Simulation summary

Within optB86b-vdW, In3NSb2 [#156] is found to have a calculated E_gap of 0.00 eV. Ca3SnI8 [P3m1] (+1% biaxial strain in the (0001) plane, other dimensions held) was studied in HSE06@PBE, where its calculated E_gap equals 2.71 eV. Mg2SSe [R3m] was studied in GLLB-SC, where its calculated E_gap equals 5.09 eV. Within GW (G₀W₀@PBE), half-Heusler TiPtSn (biaxially strained by -1.5% in the (001) plane) is found to have a calculated E_gap of 1.03 eV. Within revPBE, CaLaRu2O6 [#225] is found to have a calculated E_gap of 0.00 eV. Within PBE, InGaP2 [P3m1] (+1.6% biaxial strain in the (0001) plane, other dimensions held) is found to have a calculated E_gap of 0.54 eV. Measurements on unstrained Ga0.5In0.5P (alloy, F-43m) find a band gap of 1.98 eV. GeBiSbSe4 [I-4m2] (at 2 GPa) was studied in rSCAN, where its calculated E_gap equals 0.00 eV. wurtzite aluminium nitride (biaxially strained by -4.5% in the (11-20) plane) was studied in GW (G₀W₀@PBE), where its calculated E_gap equals 6.03 eV. In the lab, unstrained AlN (adamantine, P63mc) shows a band gap of 6.2 eV (300 K). Within PBEsol, α-germanium monotelluride [#160] (+2% biaxial strain in (0001), no Poisson relaxation) is found to have a calculated E_gap of 0.54 eV. In experiments on unstrained GeTe (R3m), the optical gap is 0.8 eV (crystalline, approximate absorption edge, probably Burstein-shifted above the true gap). Within PBE0, InGaS3 [#161] is found to have a calculated E_gap of 1.96 eV. In the lab, InGaS3 (P61) shows a band gap of 2.73 eV (imaging spectroscopic ellipsometry). Within rev-vdW-DF2, WSSe [#160] is found to have a calculated E_gap of 0.81 eV. Experiment gives WSSe (R3m) an optical gap of 1.84 eV (film, 1 layer, photoluminescence band centre). Within r2SCAN+rVV10, VPtS4 [P2/m] is found to have a calculated E_gap of 0.00 eV.